* EuAgO2 (R-3m): r²SCAN magnetic moment per atom 1.50 μ_B/atom
* WMoSe4 (P-6m2), +0.75% biaxial strain in the (0001) plane: PET-OMat-S+D3(BJ) (machine-learned potential) lowest optical phonon frequency at Γ (imaginary shown as negative) 23.78 cm-1
* Mg2RbAsS (I-4m2): GGA-PBE (remark: doubtful) directionally averaged hole effective mass (harmonic mean) 1.417 mₑ
* Al6AsP2Sb3 (Cm): optB88-vdW computed minimum direct band gap 0.415 eV
* ordered Mg0.5Zn0.5O (C2/m), +3% biaxial strain in (001), no Poisson relaxation: r²SCAN computed energy band gap 2.56 eV; vs experimental value: Mg0.5Zn0.5O (alloy, P63mc): band gap 4.5 eV (film)
* anti-K2NiF4-type Ba4Sb2O, +3% uniaxial deformation along [110]: PBE0@PBE computed energy band gap 1.88 eV
* In2GaPAs2 (Cm), +2% biaxial strain in the (001) plane, other dimensions held: GGA-PBE (remark: doubtful: the gap is so narrow that the bands may be crossed or inverted) computed minimum direct band gap 0.069 eV
* InGaNAs (Pmm2), -1% biaxial strain in the (100) plane: DFT-LDA electronic DOS in a window of about ±0.2 eV centered on the Fermi energy 0.215 states/eV per atom, mean carrier speed at the Fermi energy 4.485 10⁵ m/s
* AgNi (R-3m): GGA-PBEsol V/N 13.5 Å^3/atom
* CaMgAsI (Pmm2): PBE+SOC V/N 37.7 Å^3/atom
* ordered PbS0.2Te0.8 (I4/mmm): GGA-PBE V/N 33.8 Å^3/atom
* θ-alumina (C2/m): GGA-PBE length of lattice vector a 11.93 Å, cell length b 2.940 Å, cell parameter along the c axis 5.668 Å, mass density 3.513 g/cm^3, mean distance to the closest neighbouring atom 1.803 Å, lattice parameter β (conventional cell) 104.0 deg; vs experimental value: a = 11.86, c = 5.63 Å (powder, X-ray diffraction, on the paper's own axes), density 3.56 g/cm³ (θ, monoclinic)
* GaAlN2 (Pmn21), at 6 GPa: GW (G0W0@PBEsol) computed minimum direct band gap 4.651 eV
* Pb3SO6 (Cmcm): LAK (remark: doubtful: it includes the strain energy of another functional's geometry) ΔHf -1.59 eV/atom; vs experimental value: Pb3SO6 (P21/m): formation enthalpy -1373.1 kJ/mol, or -1.4231 eV/atom (298 K)
* SnTiBa2O6 (Amm2): rigid-ion Morse (force field) (remark: doubtful) V/N 13.4 Å^3/atom
* GaAlP2 (Pmc21): GGA-PBEsol V/N 20.3 Å^3/atom
* Ru2CoIrSi8 (R3m): GGA-PBE computed energy band gap 0.00 eV
* L10 CuAu, -0.5% (001) biaxial strain: DFT-LDA (remark: doubtful) mean carrier speed at the Fermi energy 10.13 10⁵ m/s, energy relative to the unstrained structure 0.350 meV per atom
* AgNaB2Se4 (I422), under 2 GPa pressure: GGA-PBEsol V/N 17.5 Å^3/atom
* MgCuO2 (R-3m): TPSS (remark: doubtful: it includes the strain energy of another functional's geometry) E − E(Pm) -89.42 meV per atom
* tin (Imma): GGA-PBE V/N 28.2 Å^3/atom; vs experimental value: Sn (I41/amd): volume 27.05 Å³/atom (diffraction)
* SrTiO3 (P4mm): GW (G0W0@PBE) computed minimum direct band gap 3.868 eV; vs experimental value: SrTiO3 (cubic perovskite): smallest direct gap 3.75 eV (298 K, Gamma-Gamma)
* Hg9AgNiBa3 (Pmm2): GGA-PBE magnetic moment per atom 0.00 μ_B/atom
* Ta2PSbS2 (Cm): AM05 electronic DOS in a window of about ±0.2 eV centered on the Fermi energy 0.370 states/eV per atom, G_Hill 40.80 GPa, VRH Young's modulus 106.2 GPa, Hill-averaged Poisson ratio 0.301, longitudinal sound speed in the polycrystalline material 4.085 km s⁻¹, aggregate shear-wave velocity VS 2.178 km s⁻¹